Formula & Space group & Case & Method & Remark & Result & observed \\
\hline
GeS2 (germanium(IV) sulfide) & Fdd2, #43 & Si_S (site 2 of 3), 1 out of 24 & HISS & - & computed widest gap near the Fermi level 3.015 eV; computed gap between filled and empty levels 3.015 eV & undoped GeS2 (amorphous, glass): optical gap = 3.2 eV (approximate) \\
SrH2O2 & Pnma & Sc substituting for Sr, 1 in 8 & HISS & - & computed widest gap near the Fermi level 4.871 eV; computed gap between filled and empty levels 0.750 eV; net spin moment of the cell 1 μB; largest spin moment on one atom 0.024 μB & - \\
CuCNS & P63mc, #186 & Se_C, 1 out of 8 & optB88-vdW & - & computed widest gap near the Fermi level 1.356 eV; computed gap between filled and empty levels 0.505 eV & undoped CuCNS (P63mc): band gap = 3.6 eV \\
BiInF6 (bismuth indium fluoride) & R-3, #148 & - & HSE06 hybrid DFT & - & computed widest gap near the Fermi level 5.755 eV; computed gap between filled and empty levels 5.755 eV & - \\
Ba4Au2AsP & P2/m & - & HSE06 hybrid DFT & - & computed widest gap near the Fermi level 1.101 eV; computed gap between filled and empty levels 1.101 eV & - \\
Ba2Sr7 intermetallic & P-31m, #162 & neutral H_i, cell size N_atoms = 27 & HISS & doubtful & computed widest gap near the Fermi level 0.233 eV; computed gap between filled and empty levels 0.233 eV & - \\
Sc2S3 (scandium sesquisulfide) & C2/c, #15 & Te_S (site 1 of 2), 1 out of 30 & DD-r2SCANH & - & computed widest gap near the Fermi level 1.732 eV; computed gap between filled and empty levels 1.732 eV & undoped Sc2S3 (Fddd): band gap = 2.53 eV (powder, diffuse reflection spectroscopy) \\
SrCuSeF & P4/nmm & Na substituting for Sr, 12.5% Na & HSE06 hybrid DFT & - & computed widest gap near the Fermi level 2.336 eV; computed gap between filled and empty levels 0.000 eV & SrCuSeF (P4/nmm): optical gap = 2.8 eV (at an unstated temperature, by optical transmission, on a film) \\
Li2HfTeO6 & R3 & neutral O vacancy (4-fold site), 70-atom cell & HSE06 hybrid DFT & - & computed widest gap near the Fermi level 3.787 eV; computed gap between filled and empty levels 3.787 eV & undoped Li2HfTeO6 (R3): band gap = 3.98 eV (powder) \\
BaSc2ZrO6 & Pmn21 & Y substituting for Ba, 1 in 4 & r2SCAN meta-GGA & - & computed widest gap near the Fermi level 3.580 eV; computed gap between filled and empty levels 0.759 eV & - \\
scheelite-type BaWO4 & I41/a & Lu substituting for Ba, 1 in 4 & r2SCAN+SOC & - & computed widest gap near the Fermi level 3.828 eV; computed gap between filled and empty levels 0.000 eV & - \\
spinel cadmium indium oxide & - & neutral Zn_i, cell size N_atoms = 28 & GGA-PBEsol & - & computed widest gap near the Fermi level 0.565 eV; computed gap between filled and empty levels 0.000 eV & - \\
MgRbH2F & P4/mmm, #123 & - & DD-r2SCANH & - & computed widest gap near the Fermi level 5.673 eV; computed gap between filled and empty levels 5.673 eV & - \\
Ti2TeSe6 & - & vanadium atom occupying a Te lattice site in a sheet, 1 out of 5 & HISS & doubtful & computed widest gap near the Fermi level 1.040 eV & - \\
TeI4 (tellurium(IV) iodide) & P-1, #2 & Se_Te, 1 out of 6 & DD-PBE0 & - & computed widest gap near the Fermi level 1.645 eV; computed gap between filled and empty levels 1.645 eV & - \\
Al3In4P6As & R3m, #160 & neutral v_In (site 2 of 4), cell size N_atoms = 42 & HSE06 hybrid DFT & doubtful: the moment doesn't fit the electron count, so bands are partly filled on this k-mesh & computed widest gap near the Fermi level 0.815 eV; computed gap between filled and empty levels 0.000 eV; net spin moment of the cell 1.5 μB; largest spin moment on one atom 0.292 μB & - \\
hexagonal GaYO3 & P63cm, #185 & P_O (site 3 of 4), 1 out of 18 & OFR2 & doubtful & computed widest gap near the Fermi level 0.673 eV & - \\
SrPb3Te4 (strontium lead telluride) & Cmmm, #65 & neutral v_Te (next to 5 Pb and 1 Sr), cell size N_atoms = 32 & r2SCANh & - & computed widest gap near the Fermi level 0.876 eV; computed gap between filled and empty levels 0.876 eV & - \\
BaTiO3 & Amm2 & Cd substituting for Ti, 1 in 8 & r2SCAN meta-GGA & doubtful: the moment doesn't fit the electron count, so bands are partly filled on this k-mesh & computed widest gap near the Fermi level 2.437 eV; computed gap between filled and empty levels 0.000 eV & undoped BaTiO3 (P4mm): band gap = 3.2 eV \\
delafossite CuAlO2 & R-3m & Ta substituting for Cu, 6.25% Ta & HSE06 hybrid DFT & - & computed widest gap near the Fermi level 0.963 eV; computed gap between filled and empty levels 0.935 eV; net spin moment of the cell 2 μB; largest spin moment on one atom 0.657 μB & - \\
CdZn11S2Se10 & P1, #1 & middle dopant–dopant configuration & HSE06 hybrid DFT & - & computed widest gap near the Fermi level 2.384 eV; computed gap between filled and empty levels 2.384 eV & - \\
CdZn3Se4 (cadmium zinc selenide) & Pmm2, #25 & Li_Zn (site 2 of 2), 1 out of 12 & GGA-PBEsol & - & computed widest gap near the Fermi level 1.119 eV; computed gap between filled and empty levels 0.000 eV & CdZn3Se4 (alloy, F-43m): band gap = 2.46 eV (film, 15 K, photoluminescence) \\
SrMg2H6 & P4/mmm & Sb substituting for Mg, 1 in 8 & PBE0 & - & computed widest gap near the Fermi level 1.915 eV; computed gap between filled and empty levels 1.735 eV; net spin moment of the cell 1 μB; largest spin moment on one atom 0.443 μB & - \\
Cu2CrSe4 & I-42m & neutral Cu-on-Cr antisite, 35-atom cell & rVV10 & - & computed widest gap near the Fermi level 0.241 eV; computed gap between filled and empty levels 0.000 eV & - \\